With DFT (PBE), we obtain for barium titanium tin oxide (Ba3Ti2SnO9) (space group Cmmm) (uniaxial [100] strain of -1.2%) (remark: doubtful) a mean electron mass of 1.55 m_e.

With HSE06@PBE, we obtain for HfSiO4 (space group I41/amd) (+3% shear strain between [110] and [001]) a theoretical smallest direct gap of 7.880 eV.

With MACE-MPA-0 (machine-learned potential), we obtain for barium titanium sulfide (BaTiS3) (space group P4mm) an energy relative to the Amm2 structure of 3.61 meV/atom.

With DFT (PBE), we obtain for Hf2CSn MAX phase (space group P63/mmc) (remark: without LO-TO splitting) a top optical phonon of 576 cm-1.

With DFT (PBE), we obtain for Pd6SiGe2 (space group P3) (ε_biax = +2.4% in the (0001) plane, all other strains zero) (remark: doubtful) an energy relative to the unstrained cell of -1.286 meV/atom.

Calculations on cubic TiC with PET-MAD-S 1.6 (machine-learned potential) yield a volume of 10.3 Å³/atom. As measured, TiC (Fm-3m) has a volume of 10.13 Å³/atom (diffraction).

With DFT (PBEsol), we obtain for the Sr-Bi compound Sr4Bi3 (space group I-43d) (remark: doubtful: the average over energy may be far from the value at the Fermi level itself, and can even change the other way) a density of states within about 0.4 eV of the Fermi level of 0.531 states/eV per atom.

Calculations on Zn3SeTe2 (space group P3m1) with PET-OMAD-S (machine-learned potential) yield a shear modulus (Hill average) of 24.75 GPa, a Young's modulus (Hill average) of 64.24 GPa, an elastic constant C11 of 91.84 GPa, an elastic constant C12 of 35.93 GPa, an elastic constant C13 of 30.83 GPa and an elastic constant C33 of 98.15 GPa.

With DFT-LDA, we obtain for TiVO4 (space group I-4m2) (started as F222) a net moment of 0.14 μB/atom.

With GW (G0W0@PBEsol), we obtain for lead scandium selenide (Pb2Sc2Se5) (space group P-3m1) a theoretical smallest direct gap of 1.465 eV.

Calculations on ordered Si0.5Ge0.125Sn0.375 (space group P2) with GFN1-xTB (tight binding) yield a bulk modulus of 69 GPa.

With DFT (PBE), we obtain for the Al-In-Mn-Ni compound AlInMnNi (space group P4/mmm) (+2% (001) biaxial strain) a net moment of 0.71 μB/atom.

With DFT (PBEsol), we obtain for ordered Mg0.5Zn0.5O (space group P3m1) (+3% strain along [0001], no Poisson relaxation) (remark: without LO-TO splitting) a top optical phonon of 512 cm-1.

With WC, we obtain for rutile RuO2 a volume of 10.3 Å³/atom. In the lab, it shows a volume of 10.46 Å³/atom (diffraction).

With optB88-vdW, we obtain for Pb2TiSnO6 (space group P4/mmm) a mean electron mass of 0.76 m_e.

With HSE06 hybrid DFT, we obtain for ordered Si0.5Ge0.5 (space group P3m1) (uniaxial [0001] strain of -2%) a theoretical band gap of 0.92 eV. Measurements on Si0.5Ge0.5 (alloy, amorphous) find an optical gap of 1.43 eV (film, hydrogenated a-Si,Ge:H, about 50 at.% Ge, magnetron sputtered, Tauc plot).

Calculations on ordered TaAs0.5P0.5 (space group Imm2) with DFT (PBE) yield a density of states within about 0.4 eV of the Fermi level of 0.185 states/eV per atom and an energy relative to the P-6m2 order with 25% unlike pairs of 20.59 meV/atom.

Calculations on the Pd-Pt-Ni compound PdPtNi2 (space group Cmmm) with DFT-LDA yield a net moment of 0.50 μB/atom.

Calculations on the Au-Cd-In compound AuCdIn8 (space group C222) with r2SCAN meta-GGA yield a density of states within about 0.2 eV of the Fermi level of 0.383 states/eV per atom.

Calculations on ordered Mg0.25Zn0.5Hg0.25Se (space group Pmm2) (+1% (001) biaxial strain) with PBE+D3(BJ) (remark: without LO-TO splitting) yield a top optical phonon of 323 cm-1.

Calculations on 8H-SiC (space group P63mc) with GLLB-SC yield a theoretical band gap of 3.05 eV. In the lab, it shows a band gap of 2.86 eV (8H, indirect, exciton gap).

With DFT (PBE), we obtain for lutetium telluride (LuTe) (space group Fm-3m) (fixed LaTe cell) a density of states within about 0.2 eV of the Fermi level of 0.951 states/eV per atom and a mean Fermi velocity of 5.790 10⁵ m/s.

Calculations on a sheet of tin selenide (SnSe) with DFT (PBE) yield an ionization energy of 4.39 eV.

Calculations on rutile-type BeF2 with PET-OMat-S (machine-learned potential) yield an energy relative to the P3121 structure of 289.0 meV/atom.

Calculations on a sheet of TaHfSe2Te2 with DFT (PBEsol) yield a density of states within about 0.2 eV of the Fermi level of 0.474 states/eV per atom.

With DFT (PBEsol), we obtain for a sheet of GeTe an ionization energy of 4.06 eV.

Calculations on lanthanum boride (LaB6) (space group Pm-3m) (-3% (111) biaxial strain) with DFT (PBEsol) yield a theoretical band gap of 0.00 eV.

With rev-vdW-DF2, we obtain for a sheet of GeSb2Se4 (remark: doubtful) an electron affinity of 4.97 eV.

With DFT (PBEsol), we obtain for ordered Zr0.5Ti0.5S2 (space group P-4m2) a volume of 18.8 Å³/atom.

With RPBE, we obtain for GaAlSb2 (space group P-4m2) (-1% biaxial strain in the (001) plane) a lowest optical phonon at the zone centre (negative if imaginary) of 61.18 cm⁻¹.

Calculations on tantalum molybdenum nitride (TaMo2N3) (space group P-3m1) (at 3 GPa) with DFT (PBE) yield a density of states within about 0.2 eV of the Fermi level of 0.562 states/eV per atom.

Calculations on ordered Hf0.25Zr0.5Ti0.25Si (space group Pmm2) with DFT-LDA yield a lattice constant a of 3.748 Å, a lattice constant b of 7.506 Å, a lattice constant c of 4.681 Å, a density of 6.572 g/cm³, a mean distance to the nearest neighbour of 2.646 Å and a shortest distance from Ti to its first shell of neighbours of 2.593 Å.